First-principles data

Formula; Symmetry; Case; experiment; Theory; Remark; Result
BaAs2B2O7; R32; -; -; r²SCAN; -; static dielectric constant 10.5
Zr4Ge2CN; P-3m1; -; -; optB88-vdW; -; formation energy -1.11 eV/atom
NbRu₂Ti; Fm3̄m; -; -; LDA; -; formation energy -0.46 eV/atom
Ge₅Sn; Imm2; (010) biaxial strain, ε = +4.5%; -; PET-MAD-S 1.6 (machine-learned potential); without LO-TO splitting; highest zone-center phonon 264 cm-1
NaTe; Pbam; -; -; SG4; doubtful: the gap is so narrow that the bands may be crossed or inverted; calculated smallest direct gap 0.182 eV
F₆HgPb; R3̄; -; -; r²SCAN; -; volume 15.9 Å³/atom
AuCaCuSr; Amm2; -; -; LDA; -; formation energy -0.45 eV/atom
PbZnSe2; Cm; -; -; r²SCAN; -; formation energy -0.63 eV/atom
CsF₄KO₂W; Cm; -; -; r²SCAN; -; volume 18.0 Å³/atom
WPdNi2Ge2; P4mm; -; -; HSE; -; "elastic constant C33 314.7 GPa; elastic constant C44 62.72 GPa; Poisson's ratio (Hill average) 0.357; longitudinal speed of sound in a polycrystal 5.070 km/s; transverse speed of sound in a polycrystal 2.393 km/s; elastic Debye temperature 337.0 K"
dilithium peroxide; P4₂/mnm; at p = 5 GPa; LiO (P63/mmc) at ambient pressure: volume = 8.47 Å³/atom (diffraction); GGA-PBEsol; -; volume 8.8 Å³/atom
Mg₂MoO₈Sc₂W; C2/m; at p = 10 GPa; -; PET-OMat-S (machine-learned potential); "not the ground state; doubtful: it relaxed to a cell whose proportions differ from the given one's by over 8%; without LO-TO splitting"; highest zone-center phonon 646 cm-1
NiAs-type ScTe; P63/mmc; -2% uniaxial strain along [1-100]; -; HSE; -; volume 25.1 Å³/atom
trisilver phosphate; P3̄m1; -; -; r²SCAN; without LO-TO splitting; highest zone-center phonon 1001 cm-1
CaMgO2; Pmmn; +1.6% biaxial strain in the (001) plane; -; GGA-PBEsol; -; "energy relative to the unstrained cell 5.030 meV/atom; mean in-plane stress, positive in tension 4.284 GPa"
CaZr2Ir2; Fmmm; -; -; r2SCAN+SOC; -; calculated band gap 0.00 eV
TiAsH; F-43m; -; -; MACE-MPA-0 (machine-learned potential); -; volume 15.5 Å³/atom
zincblende magnesium telluride; -; (001) biaxial strain, ε = +1.6%; -; GGA-PBEsol; -; "long-wavelength refractive index (mean over directions) 2.365; birefringence (extraordinary less ordinary index) -0.013"
MgTeSe4; P2/c; -; -; GGA-PBEsol; -; elastic Debye temperature 166.3 K
BrI₇O₂Te₂; P1; -; -; r2SCAN+rVV10; without LO-TO splitting; highest zone-center phonon 834 cm-1
CsPRb₂; Fm3̄m; -; -; SG4; -; "hole mass (harmonic mean over directions) 0.827 m_e; shear modulus (Hill average) 6.82 GPa; Young's modulus (Hill average) 17.71 GPa; elastic constant C11 19.51 GPa; elastic constant C12 12.32 GPa"
Br₄CoLi; I4̄; -; -; HSE; -; magnetic moment 0.00 μB/atom
GaInSb₂; P4̄m2; +3.6% shear deformation between [110] and [001]; -; SOGGA; -; "energy relative to the unstrained cell 3.630 meV/atom; shear stress 1.069 GPa"
AlCTi₃; Pm3̄m; -; -; BEEF-vdW; -; density of states within about 0.4 eV of the Fermi level 0.709 states/eV per atom